With r2SCAN, we obtain for ScGaO3 (No. 194) (+2.4% biaxial strain in the (11-20) plane) a lattice constant a of 3.329 Å, a lattice parameter c of 12.04 Å, a crystallographic density D_x of 4.785 g/cm3, an average distance from each atom to its closest neighbor of 1.983 Å, a distance from gallium to the closest atom in its first coordination shell of 1.897 Å and a maximum distance from Ga to its first-shell neighbors of 1.991 Å.
Calculations on CdZnTe2 (No. 115) (-3% biaxial strain in the (001) plane) with PBE yield a softest optical mode frequency at q = 0 (negative if unstable) of 40.17 cm^-1.
Calculations on Al2PAs (P3m1) (-1% biaxial strain in the (0001) plane) with LDA (remark: without LO-TO splitting) yield an ω_max(Γ) of 469 cm^-1.
With MACE-MPA-0 (machine-learned potential), we obtain for PdRu3Si4 (No. 38) (remark: without LO-TO splitting) an ω_max(Γ) of 358 cm^-1.
Calculations on PtPd4CoSi3 (No. 6) (+6.75% shear strain between [001] and [010]) with PBEsol yield an average distance from each atom to its closest neighbor of 2.399 Å, a distance from platinum to the closest atom in its first coordination shell of 2.521 Å and a maximum distance from Pt to its first-shell neighbors of 2.931 Å.
With PBE, we obtain for HfZr2VN4 (No. 25) (no spin) a volume per atom of 11.3 A^3/atom.
Calculations on PbGeSi6 (No. 156) with PET-MAD-S 1.6 (machine-learned potential) (remark: without LO-TO splitting) yield an ω_max(Γ) of 482 cm^-1.
Calculations on ZrCoBi (No. 216) with PBEsol yield a calculated band gap E_g of 1.01 eV.
With PET-OMat-S (machine-learned potential), we obtain for Cr5FeSe3Te3 (No. 156) (-1.5% biaxial strain in the (0001) plane, other dimensions held) a ΔE vs. the undeformed cell of 4.528 meV per atom and an average in-plane normal stress (+ tensile, − compressive) of -1.475 GPa.
Calculations on InBNP (No. 156) with r2SCAN (remark: without LO-TO splitting) yield an ω_max(Γ) of 913 cm^-1.
Calculations on Li2CdPb (No. 225) with PET-OMat-S (machine-learned potential) yield a volume per atom of 20.2 A^3/atom. In experiments on it, the volume is 18.71 Å³/atom (diffraction).
With PBE, we obtain for Ca2SbPS6 (No. 225) a DOS within ~0.2 eV of E_F of 0.475 states/eV per atom.
With PET-MAD-S 1.6 (machine-learned potential), we obtain for wurtzite AlP (No. 186) a C44 of 39.79 GPa, a VRH Poisson's ratio of 0.253, a hardness (Vickers, empirical estimate) of 7.289 GPa, a longitudinal acoustic velocity (polycrystalline average) of 7.908 km s⁻¹, a transverse elastic wave velocity in the polycrystal of 4.545 km s⁻¹ and a Debye temperature (elastic) of 548.3 K. In the lab, AlP (F-43m) shows a microindentation hardness of 5.5 GPa and a Debye temperature of 687 K (300 K).
With LDA, we obtain for zinc-blende CdO (+2% biaxial strain in the (110) plane) a ΔE vs. the undeformed cell of 4.439 meV per atom and an average in-plane normal stress (+ tensile, − compressive) of 2.334 GPa.
With MACE-MPA-0 (machine-learned potential), we obtain for Mn2SnMoO7 (Cm) (+2% biaxial strain in the (001) plane) (remark: doubtful: it relaxed to a cell whose proportions differ from the given one's by over 8%) a ΔE vs. the undeformed cell of 4.809 meV per atom and an average in-plane normal stress (+ tensile, − compressive) of 2.607 GPa.
With PET-OMat-S (machine-learned potential), we obtain for Fe2Co3Ag3 (No. 99) a softest optical mode frequency at q = 0 (negative if unstable) of 89.28 cm^-1.
With BLYP, we obtain for NaNbO2S (No. 123) (at 10 GPa) (remark: doubtful) an electron effective mass of 0.22 m0.
Calculations on KLaTi2O6 (No. 123) (-2.4% biaxial strain in the (001) plane) with PBE yield a volume per atom of 11.9 A^3/atom.
Calculations on ZrSiO4 (F-43m) with PBE (remark: doubtful) yield a hole effective mass (harmonic mean over directions) of 2.104 m0.
With rigid-ion Morse (force field), we obtain for Sn3SiO8 (No. 148) (+1% biaxial strain in the (0001) plane) a ΔE vs. the undeformed cell of 3.551 meV per atom and an average in-plane normal stress (+ tensile, − compressive) of 5.422 GPa.
Calculations on Al3GaBi4 (No. 215) (-0.5% biaxial strain in the (001) plane) with PBEsol yield a crystallographic density D_x of 6.439 g/cm3, an average distance from each atom to its closest neighbor of 2.742 Å, a distance from aluminum to the closest atom in its first coordination shell of 2.745 Å, a maximum distance from Al to its first-shell neighbors of 2.745 Å and a strain component in the direction normal to (001) of 0.610 %.
Calculations on 2H-WSe2 (+3.6% biaxial strain in the (0001) plane) with PET-OMat-S+D3(BJ) (machine-learned potential) yield a ΔE vs. the undeformed cell of 33.70 meV per atom and an average in-plane normal stress (+ tensile, − compressive) of 7.180 GPa.
Calculations on Mg2ZnHgSTe3 (Pmm2) (-0.5% biaxial strain in the (001) plane) with MACE-MPA-0 (machine-learned potential) yield a ΔE vs. the undeformed cell of 0.207 meV per atom and an average in-plane normal stress (+ tensile, − compressive) of -0.214 GPa.
With PET-OMat-S (machine-learned potential), we obtain for InGaZnO4 (R3m) (+0.75% uniaxial strain along [1-100]) a volume per atom of 12.2 A^3/atom.
With PET-OMat-S (machine-learned potential), we obtain for InAg3O2 (Cmce) (-1% biaxial strain in the (100) plane) (remark: doubtful: it relaxed to a cell whose proportions differ from the given one's by over 8%) a volume per atom of 20.1 A^3/atom.
Calculations on ScPb2TaO6 (No. 25) (-0.5% biaxial strain in the (001) plane) with PBEsol yield a maximum distance from Sc to its first-shell neighbors of 2.206 Å and a strain component in the direction normal to (001) of 0.707 %.
Calculations on Zn8S2Se3Te3 (No. 6) (-1.5% biaxial strain in the (001) plane) with Stillinger-Weber (force field) yield a volume per atom of 23.8 A^3/atom.
Calculations on Sn4S3Se5 (No. 8) (-1.5% biaxial strain in the (010) plane) with rev-vdW-DF2 yield a maximum distance from S to its first-shell neighbors of 2.643 Å and a strain component in the direction normal to (010) of 0.702 %.
Calculations on Al2CS (No. 160) (-1.2% biaxial strain in the (0001) plane) with PBE+D3 yield a calculated band gap E_g of 0.84 eV.
Calculations on Ge2Sb2S5 (No. 8) (-0.8% uniaxial strain along [001]) with PET-OMAD-S (machine-learned potential) yield a volume per atom of 22.4 A^3/atom.
With HSE06, we obtain for a sheet of Mg2Cd2I5Cl3 (+2% biaxial strain in its plane) a calculated direct band gap of 3.368 eV.
With rVV10, we obtain for BiSbS3 (No. 12) a hole effective mass (harmonic mean over directions) of 0.752 m0.